According to HSE, Mg6BiSb3 in P3m1 has a theoretical smallest direct gap of 1.39 eV. When Mg3Sb1.5Bi0.5 (alloy, trigonal La2O3-type, P-3m1) is measured, the band gap is 0.28 eV (300 K, FTIR spectroscopy with Kramers-Kronig analysis).
According to r²SCAN+rVV10, tetragonal Cs₂LiVF₆ in I4/mmm has a shear elastic modulus of 13 GPa and a Young's modulus (Y) of 34 GPa.
According to r²SCAN+U fit to orders, mean field, monoclinic Ni₂Mn₃F₁₀ in C2/m (transition: Curie) has a mean-field estimate of the Curie point from J_ij fitted to spin-configuration energies of 93 K.
According to HSE, monoclinic FeGe₂I₆ in C2/m has a theoretical band gap E_g of 1.44 eV.
At the r²SCAN level, NaEu(CO3)2 in R-3 (remark: the magnetic order is undecided) shows a maximum local magnetic moment of 6.03 μ_B, a saturation magnetization of 0.56 T and an E(lowest non-FM order) − E(FM) of 0.0 meV per magnetic atom.
According to r²SCAN+rVV10, tetragonal La₂Pt₃Pb₂Bi₂ in P4̄m2 has a ΔH_f of -0.80 eV per atom.
According to GGA-PBE, monoclinic RuPS in P2₁/c has a density ρ of 5.91 g/cm^3, a decomposition energy ΔE_d (compound minus competing phases) of -67 meV/atom and a cohesive energy per atom of 5.10 eV per atom. In experiments on it, the density is 6.04 g/cm³ (arsenopyrite type, 298 K, X-ray density).
At the r²SCAN+U level, NaMnF3 in Fdd2 shows a maximum local magnetic moment of 4.27 μ_B, a saturation magnetization of 0.81 T and an E(lowest non-FM order) − E(FM) of 1 meV per magnetic atom.
According to r²SCAN+rVV10, CsCaSb in P4/nmm has a density ρ of 3.83 g/cm^3, a decomposition energy ΔE_d (compound minus competing phases) of -97 meV/atom and a cohesive energy per atom of 2.96 eV per atom.
At the r²SCAN level, tetragonal CaAgSnF in P4/nmm (no spin) shows a theoretical band gap E_g of 0.00 eV.
At the HSE level, K5Ag2Se2Cl3 in I4/mmm shows a theoretical smallest direct gap of 1.80 eV.
At the r²SCAN+rVV10 level, EuIBr in Pnma shows a cell volume per atom of 31.9 A^3/atom. In experiments on it, the volume is 32.41 Å³/atom (293 K, diffraction).